Simulation summary

Crystal & Space group & System & Method & Remark & Result & observed \\
\hline
WAs$_{2}$ (tungsten diarsenide) & I4/mmm & - & PBE & - & density of states within about 0.2 eV of the Fermi level 0.797 states/eV per atom; mean Fermi velocity 4.760 10⁵ m/s; elastic constant C11 129.6 GPa; elastic constant C12 52.61 GPa; elastic constant C13 32.58 GPa; elastic constant C33 33.28 GPa & - \\
AgNbS$_{3}$ & R3c & - & PBEsol & - & lattice constant a 6.339 Å; lattice constant c 16.92 Å; density 5.025 g/cm³; mean distance to the nearest neighbour 2.364 Å & - \\
bulk Janus 3R-MoSSe & - & uniaxially strained by +2% along [11$\bar{2}$0] & PBE+D3(BJ) & - & lowest optical phonon at the zone centre (negative if imaginary) 204.3 cm⁻¹ & - \\
anatase titanium(IV) oxide & I4$_{1}$/amd & - & LDA+U & - & volume 11 Å³ per atom & volume = 11.17 Å³/atom (diffraction) \\
TaNb$_{3}$Se$_{8}$ & P2/m & - & LDA & - & formation energy -0.7 eV per atom & - \\
CdZn$_{3}$Te$_{4}$ & P$\bar{4}$3m & - & LDA & doubtful: it includes the strain energy of another functional's geometry & formation energy -0.4 eV per atom & - \\
Ba3HfZrSnO9 & Amm2, orthorhombic & - & PBEsol & doubtful: it includes the strain energy of another functional's geometry & formation energy -3.1 eV per atom & - \\
Cu$_{3}$Al$_{5}$ & Pm & uniaxially strained by +1% along [100] & EAM (force field) & - & energy relative to the unstrained cell 0.434 meV/atom; uniaxial stress, positive in tension 0.950 GPa & - \\
CoPt$_{3}$Si$_{8}$ & Cmmm & uniaxially strained by -1.5% along [001] & PBE & - & longest distance from Si to its first shell of neighbours 3.088 Å; mean transverse strain 0.541 % & - \\
Ba$_{2}$AuSbS$_{4}$ & Pmmm & - & PW91 & - & density of states within about 0.2 eV of the Fermi level 0.234 states/eV per atom & - \\
Ga$_{5}$N$_{2}$P$_{3}$ & Imm2 & - & MACE-MPA-0 (machine-learned potential) & - & shear modulus (Hill average) 42.44 GPa; Young's modulus (Hill average) 108.1 GPa & - \\
NaLi$_{3}$H$_{4}$ & Pmmm & under biaxial strain of +1.5% in the (100) plane & HSE06@PBE & - & computed band gap 4.3 eV & - \\